Measurements on unstrained MnFe2Al (Fm-3m) find a saturation moment per atom of 0.33 μB (spontaneous magnetisation). When MnFe₂Al (I4/mmm, No. 139) (-1% (100) biaxial strain) is calculated with WC (remark: doubtful), the total magnetic moment per atom is 0.34 μB/atom.
We ran PBE on Fe4Ta2O9 (P-3c1) (+1.5% biaxial strain in the (0001) plane, other dimensions held) and found that its total magnetic moment per atom is 1.07 μB/atom.
When Fe3Co2Ni (P4/mmm) (-3.6% biaxial strain in the (001) plane) is calculated with PBEsol, the total magnetic moment per atom is 2.04 μB/atom.
When WReSe₄ (P-6m2, No. 187) is calculated with r²SCAN+rVV10, the total magnetic moment per atom is 0.15 μB/atom.
We ran r²SCAN on LiAlMn₄Se₈ (F-43m, No. 216) (remark: not the ground state) and found that its total magnetic moment per atom is 1.14 μB/atom.
In the lab, Ni (Fm-3m) shows a saturation moment per atom of 0.616 μB (extrapolated to 0 K). When hcp Ni (P6₃/mmc, No. 194) is calculated with LDA, the total magnetic moment per atom is 0.62 μB/atom.
When FeBiO3 (perovskite) is measured, the saturation moment per atom is 0.01 μB (in a saturating field, 5 K, weak ferromagnetism of canted antiferromagnet, epitaxial film, SQUID magnetometry). When FeBiO3 (Pm-3m) is calculated with PBEsol, the total magnetic moment per atom is 0.54 μB/atom.
We ran WC on GdCoNi₄ (Cmmm, No. 65) and found that its total magnetic moment per atom is 1.61 μB/atom.
As measured, unstrained FeCoPtNi (alloy, Fm-3m) has a saturation moment per atom of 1.452 μB (50 K, isothermal magnetization). When FeCoPtNi (Pmmm, No. 47) (+2% (001) biaxial strain) is calculated with LDA, the total magnetic moment per atom is 1.37 μB/atom.
We ran PBE on CoPd₃B₂ (Fmm2, No. 42) (cell parameters taken from CoNi₃B₂) and found that its total magnetic moment per atom is 0.05 μB/atom.
When Cr3Ta3C4 (P-3m1) (at 5 GPa) is calculated with PBE, the total magnetic moment per atom is 0.23 μB/atom.
When MnFe2Ga (I4/mmm) is calculated with WC, the total magnetic moment per atom is 0.00 μB/atom.
We ran PBEsol on CdFeO₂ (P4/mmm, No. 123) (cell parameters taken from CaFeO₂) and found that its total magnetic moment per atom is 0.75 μB/atom.
We ran BLYP on Ni6InSn (P4/mmm) and found that its total magnetic moment per atom is 0.10 μB/atom.
When Zr₃Co₃Ge₂Si (P-62m, No. 189) is calculated with LDA (remark: doubtful), the total magnetic moment per atom is 0.00 μB/atom.
When PdNi (P-6m2, No. 187) (+0.75% (10-10) biaxial strain) is calculated with AM05, the total magnetic moment per atom is 0.54 μB/atom.